Calculations on monoclinic LaAlO3 (space group #12) with DFT (PBE) yield a volume of 13.8 Å³/atom. Experimentally, LaAlO3 (Pm-3m) has a volume of 11.08 Å³/atom (diffraction).
Calculations on orthorhombic Sr2HfTiO6 (space group #25) with DFT (PBEsol) (remark: doubtful) yield a volume of 13.0 Å³/atom.
With PET-MAD-S 1.6 (machine-learned potential), we obtain for rhombohedral HfWC2 (space group #166) (under biaxial strain of +2.4% in the (11-20) plane) a volume of 11.6 Å³/atom.
With DFT (PBEsol), we obtain for tetragonal ZrSiS (space group #129) a lowest optical phonon at the zone centre (negative if imaginary) of 131.1 cm⁻¹.
With r2SCAN meta-GGA, we obtain for rhombohedral ScZnAlO4 (space group #160) (+2% biaxial (0001) strain at constant perpendicular cell length) an energy relative to the unstrained cell of 10.80 meV/atom and a mean in-plane stress, positive in tension of 7.796 GPa.
With DFT (PBEsol), we obtain for CuZr (space group Pm-3m) (-1.6% uniaxial strain along [110]) (remark: doubtful) a uniaxial stress, positive in tension of -0.778 GPa.
With r2SCAN meta-GGA, we obtain for monoclinic Ba4InNbO8 (space group #12) (under biaxial strain of +1% in the (100) plane) a longest distance from In to its first shell of neighbours of 2.255 Å and a strain normal to the (100) plane of -0.788 %.
With HSE06@PBE, we obtain for trigonal Zn3SSe2 (space group #156) (under uniaxial strain of +0.5% in the [1-100] direction) a computed smallest direct gap of 2.465 eV.
Calculations on monoclinic Ta2Pt2SSe7 (space group #6) (under biaxial strain of +0.75% in the (001) plane) with DFT-LDA yield a density of states within about 0.4 eV of the Fermi level of 0.368 states/eV per atom.
Calculations on tetragonal Mg3ZnS2Se2 (space group #139) (under uniaxial strain of +2.25% in the [100] direction, other dimensions fixed) with DFT (PBE) yield a mean distance to the nearest neighbour of 2.658 Å, a shortest distance from Se to its first shell of neighbours of 2.664 Å and a longest distance from Se to its first shell of neighbours of 2.724 Å.
Calculations on monoclinic GdGa2AlO6 (space group #8) (keeping the InGa2AlO6 lattice) with DFT (PBEsol) yield a mean distance to the nearest neighbour of 1.845 Å and a mean distance from the Gd site to its 6 nearest neighbours of 2.229 Å.
Calculations on monoclinic GaAl2N3 (space group #8) (Cm atomic arrangement with 44% mixed pairs) with LAK (remark: doubtful: it includes the strain energy of another functional's geometry) yield an energy of formation of -1.30 eV/atom.
With WC, we obtain for orthorhombic TiMo (space group #65) (+2.25% shear deformation between [100] and [010]) a computed band gap of 0.00 eV.
With DFT (PBE), we obtain for FePd (space group Pm-3m) (remark: not the ground state) a density of states within about 0.2 eV of the Fermi level of 1.415 states/eV per atom, a mean Fermi velocity of 2.769 10⁵ m/s, a spin polarisation near the Fermi level of -84.65 %, a largest spin moment on one atom of 3.090 μB and an energy relative to the CuPt type structure of 47.37 meV/atom. In experiments on FePd (CuAuI type, P4/mmm), the ordered moment is 2.85 μB (for Fe).
Calculations on cubic Mo2Co (space group #225) (pressure: 6 GPa) with DFT-LDA yield a volume of 14.5 Å³/atom.
With MACE-MPA-0 (machine-learned potential), we obtain for tetragonal Ba2SbNbO6 (space group #123) (remark: without LO-TO splitting) a top optical phonon of 578 cm-1.